cotunnite-type SrH2 (Pnma) by PBEsol → cell volume per atom 14 Å3/atom; vs observed: volume 14.93 Å³/atom (293 K, diffraction)
Sc3BiO4S2 (Amm2) by MACE-MPA-0 (machine-learned potential) → frequency of the highest optical mode at Γ in the computed cell 646.5 cm-1